DFT results

formula	space group	system	measured	functional	remark	result
KMg4SbBi2	P4/mmm	-	-	TM	-	calculated E$_g$^dir 0.676 eV
wurtzite LaN	-	-	-	evGW@r2SCAN	-	calculated E$_g$^dir 2.960 eV
CaMgTl$_2$I$_6$	Pm, No. 6	-	-	HSE06	-	calculated E$_g$^dir 3.858 eV
Zn4SSeTe2	R3m	-	-	HISS	-	calculated E$_g$^dir 1.743 eV
PoSe$_2$	C2/m, No. 12	-	-	HSE06+D3(BJ)	-	calculated E$_g$^dir 0.913 eV; shear modulus (VRH average) 24.18 GPa; Hill Young's modulus E$_H$ 60.37 GPa; Poisson's ratio (Hill) 0.248
Sc$_2$Te$_3$	C2/c, No. 15	-	-	r2SCAN	-	calculated E$_g$^dir 0.640 eV
HfSSe	Pnma, No. 62	-	-	HSE06	-	calculated E$_g$^dir 1.642 eV
kyawthuite (SbBiO$_4$)	C2/c, No. 15	-	-	GW (G0W0 from PBEsol)	-	calculated E$_g$^dir 3.845 eV
GaAl$_2$B$_2$N$_5$	R3m, No. 160	-2.25% equibiaxial strain in (0001), other strain components zero	-	PBEsol	-	calculated E$_g$^dir 3.523 eV
half-Heusler LiZnAs	F-43m	at 6 GPa	LiZnAs (F-43m) at ambient pressure: band gap 1.51 eV (300 K, optical absorption edge)	HSE06	-	calculated E$_g$^dir 2.099 eV
Si$_3$Ge$_2$Sn	P3m1, No. 156	-	-	SCAN+rVV10	doubtful: the gap is so narrow that the bands may be crossed or inverted	calculated E$_g$^dir 0.186 eV
Cs$_2$SF$_4$Cl$_2$	I4/m, No. 87	-	-	GW (G0W0 from r2SCAN)	-	calculated E$_g$^dir 4.656 eV